First-principles data

With r2SCAN, we obtain for AlN (Fm-3m) a transverse speed of sound in a polycrystal of 7.661 km/s and an elastic Debye temperature of 1244 K. In experiments on AlN (wurtzite, P63mc), the transverse speed of sound is 6333 m/s, or 6.333 km/s and the Debye temperature is 1150 K. With PBEsol, we obtain for TiSi2O6 (C222) (-0.8% uniaxial strain along [010]) a calculated band gap of 4.11 eV. Calculations on tetragonal PbTiO3 with r2SCAN (remark: doubtful) yield a density of 7.712 g/cm³, a lattice constant c of 4.364 Å and a shortest distance from Pb to another atom of 2.496 Å. When PbTiO3 (P4mm) is measured, the density is 7.95 g/cm³ (tetragonal, single crystal, 293 K) and a = 3.902, c = 4.156 Å (tetragonal perovskite, single crystal, 298 K, neutron diffraction). With PBE, we obtain for Ca5Ni2Sb (I4/mcm) a magnetic moment of 0.00 μB per atom. Calculations on TaZr3Si3Ge (Pmm2) with PET-MAD-S 1.6 (machine-learned potential) (remark: without LO-TO splitting) yield a highest zone-center phonon of 358 cm⁻¹. Calculations on ScGa2AlO6 (R3) with PBE yield an electron effective mass of 0.37 electron masses. With r2SCAN, we obtain for AuNiPdSn (P3m1) (+1.2% biaxial strain in the (11-20) plane) a density of states within about 0.2 eV of the Fermi level of 0.464 states/eV per atom and a mean Fermi velocity of 5.138 10⁵ m/s. Calculations on SnSi6C7 (R3m) (+3% uniaxial strain along [11-20]) with PET-MAD-S 1.6 (machine-learned potential) yield an energy relative to the unstrained cell of 11.67 meV/atom and a uniaxial stress, positive in tension of 11.10 GPa. Calculations on Sr2ZrRuO6 (I4/m) with MS2 yield a magnetic moment of 0.20 μB per atom. Calculations on ZnCr2O4 (I41/amd) (+1.5% biaxial strain in the (001) plane) with rigid-ion Morse (force field) yield a volume of 10.6 Å³ per atom. Experiment gives unstrained ZnCr2O4 (Fd-3m) a volume of 10.32 Å³/atom (298 K, diffraction). With PBE+D3(BJ), we obtain for NbWS3Se (P3m1) (-1.2% biaxial strain in the (0001) plane) a lattice constant a of 3.218 Å, a lattice constant c of 12.15 Å, a density of 6.888 g/cm³, a mean distance to the nearest neighbour of 2.448 Å, a shortest distance from Se to its first shell of neighbours of 2.532 Å and a longest distance from Se to its first shell of neighbours of 2.532 Å. Calculations on AgPb4O4Cl (P4/n) (-2.25% biaxial strain in the (001) plane) with r2SCAN yield a calculated band gap of 2.50 eV.